Simulation summary

| Crystal | Symmetry | Theory | Remark | Volume [Å^3/atom] | observed |
|---|---|---|---|---|---|
| VLi₃O₄ | P2/c, monoclinic | HSE06 | - | 8.4 | VLi3O4 (Pmn21): volume 10.65 Å³/atom (diffraction) |
| inverse Heusler AlFeMn₂ | F-43m, cubic | r2SCAN | doubtful | 13.4 | - |
| NiRhFeMo | I-4m2, tetragonal | PBEsol | - | 12.5 | - |
| YLa₂Sb₂ | P4/mbm, tetragonal | PBEsol | - | 30.3 | - |
| Si4CGe3 | P3m1 | MACE-MPA-0 (machine-learned potential) | - | 19.0 | - |
| NiTi₂ | I4/mmm, tetragonal | r2SCAN+rVV10 | - | 14.3 | NiTi2 (Fd-3m): volume 14.94 Å³/atom (diffraction) |
| InAl₃AsSb₃ | Cm, monoclinic | r2SCAN | - | 29.0 | - |
| Pd₂HfSr | P4/mmm, tetragonal | MACE-MPA-0 (machine-learned potential) | - | 22.0 | - |
| Ni₄W | C2/m, monoclinic | PBEsol | - | 11.8 | Ni4W (I4/m): volume 11.67 Å³/atom (diffraction) |
| CoSc₂SiGe | C2/m, monoclinic | r2SCAN | - | 16.3 | - |
| Sn₂ZnAu₃Sc₃ | Amm2, orthorhombic | PET-MAD-S 1.6 (machine-learned potential) | - | 19.9 | - |
| PbCdOCl2 | P21/c | PBEsol | - | 22.3 | - |
| Cd₂Mg₂AsSe₂I | P1, triclinic | PBEsol | - | 29.3 | - |
| SnInCuSe₄ | I-4, tetragonal | PET-MAD-S 1.6+D3(BJ) (machine-learned potential) | - | 26.1 | - |
| Cd₂SiGePAs₃ | P1, triclinic | HSE06 | - | 23.9 | - |
| MgI₂ | R-3m, rhombohedral | PET-OMat-S+D3(BJ) (machine-learned potential) | - | 33.5 | MgI2 (P-3m1): volume 34.18 Å³/atom (150 K, diffraction) |
| Mo₂Ti | I4/mmm, tetragonal | r2SCAN | - | 15.7 | - |
| Zn₃Hg₂S₂Te₃ | Imm2, orthorhombic | SevenNet-0 (machine-learned potential) | - | 28.2 | - |
| Pt₄CoFe₃ | P4/mmm, tetragonal | PET-OMat-S (machine-learned potential) | - | 13.9 | - |
| PuBr3-type NdBr₃ | - | rVV10 | - | 30.1 | - |
| Zn₆NiIrBa₂ | R-3m, rhombohedral | r2SCAN+rVV10 | - | 21.1 | - |
| In₄CuAg₂ | C2/m, monoclinic | PBEsol | - | 20.6 | - |
| TiRb₂F₅ | Immm, orthorhombic | PBEsol | - | 18.4 | - |
| Al₂RhTa | P4/mmm, tetragonal | r2SCAN+SOC | - | 14.8 | - |